Computed values

1. defect chalcopyrite ZnGa2S4 (I-4): r2SCANh cell volume per atom 21 A^3/atom
2. red bronze KMo3O9: GGA-PBE cell volume per atom 15 A^3/atom; vs lab value: volume = 13.59 Å³/atom (diffraction)
3. AlN: GGA-PBEsol cell volume per atom 10 A^3/atom; vs lab value: volume = 10.43 Å³/atom (diffraction)
4. klockmannite CuSe (P63/mmc): HSE cell volume per atom 20 A^3/atom; vs lab value: volume = 19.31 Å³/atom (diffraction)
5. MgGa2S4 (C2/c): HSE06+D3 cell volume per atom 20 A^3/atom; vs lab value: volume = 20.81 Å³/atom (diffraction)
6. orthorhombic YF3 (Pnma): PBE+D3 cell volume per atom 12 A^3/atom; vs lab value: volume = 11.96 Å³/atom (diffraction)
7. RbBa2P5O15 (Pc): r2SCAN0 cell volume per atom 15 A^3/atom; vs lab value: volume = 14.94 Å³/atom (173 K, diffraction)
8. hexagonal VSi2: r2SCAN-L cell volume per atom 13 A^3/atom; vs lab value: volume = 12.82 Å³/atom (diffraction)